Compound	Space group	Case	experiment	Functional	Result
Hf2SSe3	P-1	-	Hf2SSe3 (alloy, P-3m1): band gap 1.35 eV (300 K, optical absorption edge)	TM	calculated direct band gap 0.626 eV
GeN4SiZn2	I-42m	-	-	GW (G0W0 from r2SCAN)	calculated direct band gap 3.423 eV
MgO2	Pa-3	-	MgO2 (Pa-3): optical gap 4.41 eV (nanostructure, UV-Vis absorption)	mBJ	calculated direct band gap 6.968 eV
AsB4N2P	R3m	+1.6% uniaxial strain along [11-20]	-	HSE06 hybrid DFT	calculated direct band gap 1.417 eV; strain energy Es 2.376 meV/atom; stress along the uniaxial loading direction (positive for tension) 5.207 GPa
InKO2	R-3m	-	-	CAM-B3LYP	calculated direct band gap 6.862 eV
Pb3Ge3S2Se2Te2	Cm	on the lattice of Sn3Ge3S2Se2Te2	-	evGW0@r2SCAN	calculated direct band gap 0.575 eV
stannite Cu2ZnSiTe4	I-42m	-	band gap 1.47 eV (stannite, 300 K, direct)	MGGAC	calculated direct band gap 1.109 eV
indium monophosphide	-	+1.8% shear strain between [001] and [110]	unstrained InP (sphalerite, F-43m): band gap 1.35 eV (at Γ)	r2SCAN meta-GGA	calculated direct band gap 0.965 eV
chalcopyrite zinc silicon diarsenide	-	-	smallest direct gap 2.13 eV (chalcopyrite, 300 K, A transition, pseudodirect material)	DD-RSH-CAM	calculated direct band gap 1.784 eV
ZnAlSbS	R3m	-	-	HSE06 hybrid DFT	calculated direct band gap 0.643 eV
As2Ba2CuLi	P-6m2	on the lattice of LiBa2CuSb2	-	HSE12s	calculated direct band gap 0.762 eV
K2SeCl4	I4/mmm	on the lattice of K2TeCl4	-	HSE06 hybrid DFT	calculated direct band gap 3.507 eV